First-principles data

Q: What does PBEsol give for MgSe₂Zn (space group I4̄2d)?
A: The hole effective mass mh* harmonically averaged over directions is 0.350 m0, the Hill shear modulus is 20.15 GPa, the Young's modulus (Voigt–Reuss–Hill average) is 53.92 GPa, the elastic constant C11 is 72.58 GPa and the elastic constant C12 is 46.84 GPa.

Task: estimate the PET-OMat-S+D3(BJ) (machine-learned potential) result for LiRbSe (space group P6̄m2).
Answer: elastic constant C44 13.28 GPa, VRH Poisson's ratio 0.230, polycrystalline longitudinal sound velocity 3.584 km/s, polycrystalline transverse sound velocity 2.124 km/s and elastic-constant Debye temperature TD 233.1 K

Task: estimate the GFN1-xTB (tight binding) result for B₂NP (space group I4̄2d).
Answer: polycrystalline transverse sound velocity 8.025 km/s and elastic-constant Debye temperature TD 1280 K

Q: What does DD-RSH-CAM give for scandium iodide (space group R3̄) (+1.5% biaxial strain in the (0001) plane)?
A: The calculated band gap is 3.98 eV.

Task: estimate the r2SCAN result for aluminum nitride (space group P4₂/mnm) (-2% biaxial strain in the (110) plane).
Answer: perpendicular strain ε⊥ along the (110) normal 1.185 %

In experiments on unstrained MgSe (zincblende, F-43m), the band gap is 4.0 eV.
Q: What does GLLB-SC give for zinc blende magnesium selenide (-0.8% biaxial strain in the (001) plane)?
A: The calculated lowest direct band-gap energy E_dir is 5.019 eV.

Q: What does PBE0 give for GaBNAs (space group P-6m2) (at 1.5 GPa)?
A: The calculated band gap is 0.92 eV.

Task: estimate the PET-OMat-S (machine-learned potential) result for CuIn₃La₄ (space group Pmm2) (+1% uniaxial strain along [010]).
Answer: wavenumber of the lowest-lying optical phonon at the Brillouin zone centre (negative if imaginary) 21.67 cm-1

Task: estimate the r2SCAN result for BaHBrCl (space group Pm) (+1% biaxial strain in the (001) plane, other dimensions held).
Answer: wavenumber of the lowest-lying optical phonon at the Brillouin zone centre (negative if imaginary) 44.70 cm-1, average high-frequency dielectric constant 2.953 and directionally averaged long-wavelength refractive index 1.718

Experiment gives ZnAs (Pbca) a volume of 19.46 Å³/atom (100 K, diffraction).
Task: estimate the PET-OMat-S (machine-learned potential) result for orthorhombic zinc monoarsenide.
Answer: atomic volume 20.1 Å³ per atom

Experiment gives ZrSe2 (P-3m1) a smallest direct gap of 1.61 eV.
Task: estimate the sX-LDA result for 1T-ZrSe2 (space group P-3m1).
Answer: calculated lowest direct band-gap energy E_dir 1.536 eV

Q: What does HSE06 give for C11b AlCr₂ (space group I4/mmm) (-2% uniaxial strain along [100])?
A: The density of electronic states g(E) within roughly 0.2 eV on either side of the Fermi level is 0.453 states/eV per atom, the ⟨vF⟩ is 5.012 10⁵ m/s, the energy difference ΔE with respect to the unstrained lattice is 5.847 meV atom⁻¹ and the σ (uniaxial, tension positive) is -7.847 GPa.

Q: What does TPSS give for Cd₂PbS₂Se (space group Cm)?
A: The hole effective mass mh* harmonically averaged over directions is 1.243 m0.

Q: What does GFN1-xTB (tight binding) give for GaGeSi6 (space group R3)?
A: The atomic volume is 21.4 Å³ per atom.

Task: estimate the WC result for CdKNaTe₂ (space group I4̄m2).
Answer: elastic constant C13 9.98 GPa, elastic constant C33 37.40 GPa, elastic constant C44 0.78 GPa and VRH Poisson's ratio 0.386

Q: What does r²SCANh give for BaNiO3 (space group P63mc) (-1% biaxial strain in the (0001) plane)?
A: The calculated lowest direct band-gap energy E_dir is 2.707 eV.